Simulation summary

| Compound | Symmetry | Theory | Mean atomic volume [A^3/atom] | experimental value |
|---|---|---|---|---|
| Mg3CuO4 | I4/mcm | DFT (r2SCAN) | 9.3 | - |
| AlMg28Cu2BiO32 | Cmmm | r2SCANh | 9.6 | - |
| Al8In3FeSb12 | P1 | r2SCAN+rVV10 | 30.3 | - |
| Sc15C19 | P4/mnc | DFT (r2SCAN) | 12.2 | - |
| Ca8Y7Bi8GaSe32 | Cm | HSEsol | 27.9 | - |
| In7Ag5Ca | Imm2 | DFT (r2SCAN) | 21.9 | - |
| Zr3TiSn4O12 | Pm | DFT (r2SCAN) | 14.2 | - |
| Sn4Cd8HfGe3P16 | I-4 | r2SCANh | 24.2 | - |
| AgScGe | P-62m | DFT (r2SCAN) | 18.4 | - |
| Bi2Sr2Se5 | P-3m1 | r2SCAN+rVV10 | 29.7 | - |
| Ti3Tc2Zn | P-3m1 | r2SCAN+rVV10 | 14.7 | - |
| SiTeS | C2/m | r2SCAN+rVV10 | 29.9 | - |
| In5TlSe7 | P2_1/m | r2SCAN+rVV10 | 26.1 | volume = 25.80 Å³/atom (diffraction) |
| In2ScLi2 | I4/mmm | DFT (r2SCAN) | 19.8 | - |
| LiGeSbSe3 | Pmn2_1 | r2SCAN+rVV10 | 22.9 | - |
| ScSe3 | Cmcm | vdW-DF-cx | 20.7 | - |
| Ho2SeI2 | R-3m | r2SCAN+D4 | 31.0 | - |
| eta-carbide Ni2Mo4C | - | DFT (r2SCAN) | 12.7 | - |
| Zn2Pd2Sr | I4/mmm | DFT (r2SCAN) | 19.9 | - |
| CoZr48Si15 | P1 | DFT (r2SCAN) | 20.6 | - |
| Ti3C2As | P6_3/mmc | DFT (PBEsol) | 11.9 | - |
| GaTbI | P-3m1 | r2SCAN+D4 | 29.0 | - |
| V24MgSr11O72 | Pm | DFT (r2SCAN) | 12.4 | - |
| As4Se3 | R-3m | r2SCAN+rVV10 | 22.9 | - |